- KTiCl<sub>3</sub> in Pnma: r2SCAN+rVV10 volume per atom 24.8 Å³/atom
- Eu<sub>2</sub>OI<sub>2</sub> in Ibam: r²SCAN volume per atom 30.8 Å³/atom
- BaFeO<sub>3</sub> in Cm: r2SCAN+U calculated E<sub>g</sub>^dir 0.80 eV
- RbBiS<sub>2</sub> in R-3m: G0W0 with spin-orbit coupling calculated VBM–CBM gap 1.73 eV [experiment: band gap 1.36 eV (300 K, thermal gap)]
- CrWO<sub>3</sub> in R-3: r2SCAN+U calculated E<sub>g</sub>^dir 2.42 eV
- Na3CuMn2Te4 in Cm: r²SCAN energy of the lowest non-ferromagnetic order relative to the ferromagnetic state -90 meV per magnetic atom
- Ba<sub>3</sub>Y<sub>2</sub>Th<sub>3</sub>O<sub>12</sub> in P-3m1: r²SCAN density 7.50 g/cm^3, formation energy with respect to competing phases 65 meV per atom, cohesive energy 6.95 eV/atom
- Ga<sub>2</sub>SeS in P-3m1: DD-RSH-CAM with spin-orbit coupling calculated DD-RSH-CAM minimum direct gap minus fundamental gap 0.27 eV
- Ag<sub>3</sub>Mg<sub>8</sub>Al<sub>3</sub>S<sub>14</sub> in P2<sub>1</sub>, compare: mixture: PBEsol against the same mixture E(compound) − E(competing-phase mixture) in PBEsol 47 meV per atom
- Ba<sub>2</sub>AcBiO<sub>6</sub> in I4/m: HSE calculated E<sub>g</sub>^dir 4.08 eV, density 7.65 g/cm^3
- L12 LaTl<sub>3</sub>: r²SCAN volume per atom 28.8 Å³/atom
- RbOH·3H<sub>2</sub>O in Pm: r²SCAN density 2.38 g/cm^3, formation energy with respect to competing phases 17 meV per atom, cohesive energy 3.53 eV/atom
- BeHF in I-4m2: HSE calculated E<sub>g</sub>^dir 7.96 eV
- GaTeCl in Pnnm: GGA-PBE volume per atom 33.1 Å³/atom [experiment: volume 28.80 Å³/atom (diffraction)]
- Cs<sub>9</sub>Mn<sub>2</sub>O<sub>2</sub>F<sub>9</sub> in I4/mmm: r2SCAN+U density 4.77 g/cm^3, formation energy with respect to competing phases 32 meV per atom
- UNiGe in Imm2: r²SCAN volume per atom 18.3 Å³/atom